Relaxed structures from a DFT study of interstitial Ru in GeO2 (P3121)

They can include metastable forms and reference structures, such as a clean host or a free molecule. Learned potentials proposed many of the starting structures, and made any amorphous part.

A periodic cell (24 Ge, 48 O and 1 Ru atoms, charge +5, net moment 3 μB), relaxed in DD-RSH-CAM:
73
Lattice="-4.9875 -8.6387 0 -9.9751 0 0 0 0 -11.3487" pbc="T T T"
Ge -8.728 -6.259 -11.33
O -9.302 -4.699 -10.924
O -4.447 -4.652 -10.898
O -2.22 -0.567 -10.885
O -6.347 -0.33 -10.656
O -14.01 -7.131 -9.952
O -11.25 -2.932 -9.999
O -8.872 -7.222 -9.89
O -6.049 -2.76 -9.847
Ge -7.934 -8.579 -9.489
Ge -10.16 -4.164 -9.542
Ge -5.177 -4.269 -9.406
Ru -6.227 -1.2 -9.017
O -8.281 -1.042 -8.885
O -6.207 -5.476 -8.773
O -11.11 -5.399 -8.822
O -4.128 -1.129 -8.745
Ge -13.392 -7.926 -8.634
O -6.715 -8.225 -8.307
O -8.98 -3.732 -8.337
O -11.686 -7.956 -8.206
O -4.092 -3.836 -8.151
Ge -6.159 -6.75 -7.64
Ge -10.861 -6.495 -7.564
Ge -8.399 -2.351 -7.574
Ge -3.514 -2.362 -7.529
O -6.667 -2.12 -7.428
O -4.347 -7.192 -7.251
O -1.842 -2.441 -7.216
O -9.312 -6.933 -7.054
O -11.905 -6.116 -6.254
O -9.306 -1.787 -6.265
O -6.821 -6.329 -6.138
O -4.22 -1.672 -6.146
Ge -10.941 -2.092 -5.754
Ge -13.449 -6.48 -5.676
Ge -8.467 -6.46 -5.612
O -4.358 -5.113 -5.239
O -9.094 -4.98 -5.051
O -1.5 -0.611 -5.081
Ge -5.171 -1.78 -4.768
O -6.296 -0.51 -4.658
O -11.176 -3.301 -4.564
O -8.679 -7.664 -4.416
O -13.534 -7.586 -4.392
O -5.992 -3.193 -4.309
Ge -2.594 -0.197 -3.851
Ge -5.249 -4.673 -3.817
Ge -10.211 -4.517 -3.824
Ge -7.664 -0.215 -3.678
O -3.771 -1.577 -3.553
O -6.336 -5.868 -3.277
O -11.237 -5.821 -3.281
O -8.78 -1.422 -3.304
O -4.22 -4.171 -2.514
O -6.867 -8.424 -2.363
O -9.403 -3.965 -2.407
O -11.811 -8.381 -2.081
Ge -3.743 -2.612 -2.026
Ge -6.279 -6.874 -1.864
Ge -8.884 -2.424 -1.891
Ge -11.217 -6.639 -1.784
O -2.183 -2.711 -1.395
O -4.644 -6.991 -1.337
O -7.267 -2.406 -1.272
O -9.664 -7.012 -1.217
O -4.688 -1.574 -1.056
Ge -6.297 -1.08 -0.879
O -9.78 -1.645 -0.66
O -7.115 -6.202 -0.531
O -12.182 -6.036 -0.519
Ge -3.848 -6.183 -0.065
Ge -1.374 -1.963 -0.067

A periodic cell (24 Ge and 48 O atoms), relaxed in DD-RSH-CAM with forces of up to 0.16 eV/Å left:
72
Lattice="-4.9875 -8.6387 0 -9.9751 0 0 0 0 -11.3487" pbc="T T T"
Ge -11.113 -1.998 -11.347
Ge -6.124 -1.988 -11.344
O -9.216 -4.804 -10.799
O -4.249 -4.803 -10.814
O -6.731 -0.479 -10.8
O -1.747 -0.493 -10.8
O -13.667 -7.365 -9.996
O -8.701 -7.385 -10.008
O -11.187 -3.065 -10.003
O -6.191 -3.047 -9.991
Ge -10.18 -4.338 -9.454
Ge -5.194 -4.334 -9.455
Ge -7.688 -0.011 -9.453
Ge -2.708 -0.02 -9.456
O -11.174 -5.62 -8.899
O -6.198 -5.603 -8.892
O -8.691 -1.286 -8.902
O -3.706 -1.29 -8.891
O -11.696 -8.194 -8.118
O -6.707 -8.192 -8.131
O -9.206 -3.87 -8.119
O -4.192 -3.882 -8.134
Ge -11.087 -6.695 -7.561
Ge -6.104 -6.692 -7.568
Ge -8.596 -2.366 -7.569
Ge -3.602 -2.377 -7.565
O -9.478 -6.914 -7.016
O -4.494 -6.921 -7.023
O -6.989 -2.586 -7.02
O -1.994 -2.602 -7.017
O -11.975 -6.095 -6.216
O -6.981 -6.098 -6.215
O -9.478 -1.767 -6.219
O -4.492 -1.795 -6.215
Ge -13.583 -6.33 -5.674
Ge -8.591 -6.321 -5.669
Ge -11.086 -1.999 -5.672
Ge -6.101 -2.006 -5.67
O -9.192 -4.816 -5.111
O -4.218 -4.83 -5.115
O -6.68 -0.501 -5.099
O -1.722 -0.498 -5.117
O -13.682 -7.419 -4.348
O -8.69 -7.402 -4.338
O -11.176 -3.079 -4.338
O -6.209 -3.102 -4.347
Ge -10.18 -4.357 -3.783
Ge -5.198 -4.364 -3.782
Ge -7.687 -0.044 -3.78
Ge -2.7 -0.037 -3.783
O -11.182 -5.639 -3.243
O -6.196 -5.64 -3.225
O -8.678 -1.333 -3.238
O -3.701 -1.315 -3.233
O -11.728 -8.2 -2.428
O -6.72 -8.216 -2.441
O -9.226 -3.896 -2.429
O -4.234 -3.887 -2.443
Ge -11.11 -6.696 -1.889
Ge -6.117 -6.712 -1.884
Ge -8.617 -2.391 -1.884
Ge -3.632 -2.382 -1.893
O -9.505 -6.927 -1.336
O -4.513 -6.942 -1.327
O -7.017 -2.621 -1.319
O -2.032 -2.618 -1.329
O -11.997 -6.068 -0.558
O -9.511 -1.764 -0.558
O -4.522 -1.761 -0.56
O -7.007 -6.101 -0.548
Ge -13.599 -6.306 -0.001
Ge -8.616 -6.313 0

A periodic cell (24 Ge, 48 O and 1 Ru atoms, charge +6, net moment 4 μB), relaxed in HSE06:
73
Lattice="-4.9875 -8.6387 0 -9.9751 0 0 0 0 -11.3487" pbc="T T T"
O -9.351 -4.672 -10.997
O -4.415 -4.602 -10.934
O -2.186 -0.486 -10.939
O -6.283 -0.323 -10.669
O -14.015 -7.105 -9.958
O -11.326 -2.899 -9.979
O -8.898 -7.193 -9.877
O -6.205 -2.867 -9.664
Ge -10.251 -4.196 -9.6
Ge -7.919 -8.555 -9.507
Ge -5.145 -4.374 -9.393
Ru -6.199 -1.165 -9.047
O -11.215 -5.44 -8.862
O -8.28 -1.05 -8.888
O -6.256 -5.549 -8.805
O -4.156 -1.164 -8.804
Ge -13.39 -7.897 -8.619
O -9.035 -3.825 -8.356
O -6.723 -8.296 -8.25
O -11.655 -7.993 -8.175
O -4.072 -3.917 -8.112
Ge -6.181 -6.783 -7.593
Ge -10.824 -6.476 -7.556
Ge -8.545 -2.386 -7.629
Ge -3.501 -2.4 -7.528
O -6.685 -2.325 -7.449
O -4.338 -7.188 -7.224
O -1.811 -2.469 -7.217
O -9.245 -6.918 -7.083
O -11.844 -6.092 -6.202
O -9.294 -1.742 -6.243
O -4.287 -1.631 -6.204
O -6.787 -6.277 -6.074
Ge -10.964 -2.041 -5.715
Ge -13.421 -6.429 -5.636
Ge -8.468 -6.401 -5.583
O -4.328 -5.019 -5.255
O -9.123 -4.874 -5.121
O -1.533 -0.508 -5.124
Ge -5.194 -1.767 -4.767
O -6.365 -0.494 -4.781
O -11.24 -3.223 -4.484
O -8.744 -7.59 -4.352
O -13.611 -7.552 -4.348
O -6.057 -3.167 -4.268
Ge -5.269 -4.664 -3.81
Ge -10.228 -4.481 -3.829
Ge -2.613 -0.136 -3.832
Ge -7.71 -0.23 -3.718
O -3.795 -1.554 -3.551
O -6.377 -5.879 -3.298
O -11.272 -5.822 -3.336
O -8.81 -1.47 -3.319
O -4.204 -4.214 -2.482
O -9.379 -4.032 -2.374
O -6.852 -8.449 -2.318
O -11.783 -8.407 -2.111
Ge -3.696 -2.637 -2.022
Ge -6.253 -6.869 -1.85
Ge -8.858 -2.465 -1.865
Ge -11.166 -6.632 -1.818
O -4.578 -7.009 -1.384
O -2.095 -2.726 -1.444
O -9.589 -7.053 -1.278
O -7.203 -2.483 -1.261
O -4.609 -1.607 -0.962
Ge -6.246 -1.104 -0.949
O -9.695 -1.634 -0.594
O -7.046 -6.152 -0.482
O -12.094 -6.029 -0.492
Ge -3.798 -6.165 -0.102
Ge -1.345 -1.925 -0.081
Ge -8.704 -6.241 -0.004

A periodic cell (24 Ge, 48 O and 1 Ru atoms, charge +2), relaxed in HSE06 with forces of up to 0.14 eV/Å left:
73
Lattice="-4.9875 -8.6387 0 -9.9751 0 0 0 0 -11.3487" pbc="T T T"
Ge -3.652 -6.251 -11.332
O -9.308 -4.709 -10.914
O -4.149 -4.641 -10.895
O -7.023 -0.472 -10.884
O -1.687 -0.347 -10.835
O -8.829 -7.271 -10.037
O -13.824 -7.249 -9.896
O -11.219 -2.938 -9.916
O -6.117 -2.833 -9.941
Ge -7.752 -8.52 -9.565
Ge -10.222 -4.298 -9.498
Ge -5.051 -4.121 -9.51
Ge -12.816 -8.586 -9.447
O -6.141 -5.368 -8.975
O -11.262 -5.545 -8.9
O -3.644 -1.222 -8.926
O -8.949 -1.096 -8.606
O -11.682 -8.238 -8.18
O -6.806 -7.905 -8.184
O -9.103 -3.926 -8.184
O -4.011 -3.837 -8.129
Ge -11.096 -6.705 -7.618
Ge -6.152 -6.364 -7.602
Ge -3.445 -2.294 -7.587
Ge -8.466 -2.472 -7.542
Ru -0.519 -0.469 -7.159
O -9.453 -6.919 -7.1
O -6.807 -2.596 -7.121
O -1.717 -2.345 -7.091
O -4.654 -7.122 -6.967
O -12.015 -6.157 -6.241
O -7.03 -5.804 -6.233
O -4.308 -1.75 -6.179
O -9.345 -1.893 -6.07
Ge -8.636 -6.253 -5.72
Ge -5.968 -1.985 -5.694
Ge -13.599 -6.452 -5.628
Ge -10.995 -2.218 -5.435
O -4.258 -4.906 -5.187
O -1.57 -0.558 -5.151
O -6.691 -0.501 -5.161
O -9.375 -4.797 -5.131
O -8.641 -7.39 -4.416
O -6.186 -3.083 -4.375
O -13.763 -7.568 -4.32
O -11.371 -3.268 -4.163
Ge -5.209 -4.398 -3.805
Ge -7.727 -0.215 -3.781
Ge -2.66 -0.026 -3.819
Ge -10.287 -4.57 -3.662
O -3.676 -1.351 -3.368
O -11.331 -5.878 -3.261
O -6.256 -5.677 -3.289
O -8.767 -1.537 -3.321
O -11.79 -8.452 -2.358
O -6.692 -8.267 -2.433
O -4.234 -3.919 -2.448
O -9.294 -4.088 -2.332
Ge -11.187 -6.904 -1.85
Ge -6.132 -6.708 -1.89
Ge -8.671 -2.522 -1.873
Ge -3.675 -2.356 -1.934
O -9.506 -7.013 -1.426
O -4.5 -6.912 -1.343
O -7.036 -2.75 -1.339
O -2.075 -2.609 -1.313
O -4.594 -1.592 -0.658
O -7.029 -6.05 -0.554
O -11.961 -6.193 -0.468
O -9.512 -1.776 -0.546
Ge -8.689 -6.24 -0.101
Ge -6.196 -1.911 -0.07
Ge -1.173 -1.935 0
